First-principles data

HSE06@PBE gives trigonal PbSSeZn (P3m1, No. 156) a theoretical bandgap of 1.39 eV.

DFT-PBE gives orthorhombic LaNbO4 (lanthanum orthoniobate) (Cmmm, No. 65) a theoretical bandgap of 1.95 eV. Experiment gives LaNbO4 (C2/c) an optical gap of 4.35 eV (from a fit that allows for excitons, at an unstated temperature, by diffuse reflectance, on a powder).

DFT-PBE gives rhombohedral HfNiO3 (R-3, No. 148) a theoretical bandgap of 1.35 eV.

GW (G₀W₀@PBE) gives trigonal Al2GaN3 (P3m1, No. 156) a theoretical bandgap of 4.18 eV. As measured, Al2GaN3 (alloy, P63mc) has a band gap of 4.87 eV (film, optical transmittance and reflectance).

DFT-r2SCAN gives rhombohedral Mo2Nb2W (R-3m, No. 166) ((0001) plane strained biaxially by -2%) a theoretical bandgap of 0.00 eV.

WC gives CsCl-type caesium bromide ((110) plane strained biaxially by -2.4%) a theoretical bandgap of 4.49 eV. In the lab, unstrained CsBr (Pm-3m) shows a band gap of 7.3 eV.

DFT-PBE predicts that trigonal H3Li2Na (P-3m1, No. 164) (under uniaxial strain of +1% in the [11-20] direction) has a theoretical bandgap of 3.77 eV.

DFT (LDA) predicts that MnFe3 (C2/m) has a theoretical bandgap of 0.00 eV.